Calculated properties

Compound & Space group & System & Theory & Result & expt. \\
\hline
rock-salt KCl(001) surface & Fm$\bar{3}$m & film 15.6 angstroms in thickness & AM05 & VBM depth below vacuum 6.16 eV & KCl (Fm-3m): ionisation energy 8.6 eV (slow-electron absorption) \\
BiSb3Se4Te2 & Pm & sheet, 1 layer & PBE+D3(BJ) & cleavage energy 0.41 J/m2 & - \\
Y2Sc3N5 & Immm & - & MACE-MPA-0 (machine-learned potential) & bulk modulus K 187 GPa & - \\
delta-SnAu(10$\bar{1}$0) surface & - & film 11.5 angstroms in thickness & PET-MAD-S 1.6 (machine-learned potential) & surface energy σ 0.70 J/m2 & - \\
ordered Na$_{0.5}$K$_{0.5}$Cl & P4/mmm & neutral Cl vacancy defect (next to 4 K and 2 Na), supercell of 32 atoms & PBE & net magnetic moment of the simulation cell (spin only) 0.999 μ_B; largest on-site spin moment 0.015 μ_B & - \\
Sn$_{2}$HfSe$_{6}$ & C2/m & neutral Se self-interstitial, supercell of 27 atoms & PBE+D3(BJ) & greatest distance moved by any host atom 1.442 Å & - \\
ordered In$_{0.75}$Ga$_{0.25}$P$_{0.25}$As$_{0.75}$ & Pmm2 & neutral Ga on the In site (next to 3 As and 1 P), supercell of 32 atoms & vdW-DF-cx & calculated energy of the lowest unoccupied state relative to the highest occupied state 0.044 eV & - \\
ordered AlSb$_{0.25}$P$_{0.25}$As$_{0.5}$ & Pm & - & PBE & calculated band-gap energy 0.72 eV & - \\